Simulation summary

Calculations on Nb₂MnS₄ (Pc) with r2SCAN+rVV10 yield an enthalpy of formation of -1.3 eV per atom.

Calculations on ScCsO₂ (P6₃mc) with DFT (PBE) yield an enthalpy of formation of -2.7 eV per atom.

With r2SCAN meta-GGA, we obtain for CaMoF3 (Pm-3m) an enthalpy of formation of -2.3 eV per atom.

Calculations on MnMg₂N₂ (I4/mmm) with r2SCAN+rVV10 yield an enthalpy of formation of -0.6 eV per atom.

With r2SCAN+U, we obtain for Co₂TeO₆ (P-31m) an enthalpy of formation of -1.1 eV per atom.

Calculations on VCrO₄ (P4₃) with r2SCAN+U yield an enthalpy of formation of -2.3 eV per atom.

With r2SCAN meta-GGA, we obtain for Sc4(SO3)(SO4)5 (P1) an enthalpy of formation of -2.2 eV per atom.

Calculations on SiAs₂O₅ (P2₁2₁2) with DFT (PBE) yield an enthalpy of formation of -1.7 eV per atom.

Experiment gives SrSi2 (I41/amd) a formation enthalpy of -0.4177 eV/atom (298 K, Knudsen effusion mass spectrometry and weight loss). With r2SCAN meta-GGA, we obtain for beta-SrSi2 (I41/amd) an enthalpy of formation of -0.4 eV per atom.

Calculations on BiTlTe₂ (C2/m) with r2SCAN+rVV10 yield an enthalpy of formation of -0.3 eV per atom.

With DFT (PBE), we obtain for Fe₆TaGe₆ (P6/mmm) an enthalpy of formation of -0.1 eV per atom.

Calculations on Fe₃CoBaO₇ (P1) with r2SCAN+U yield an enthalpy of formation of -1.9 eV per atom.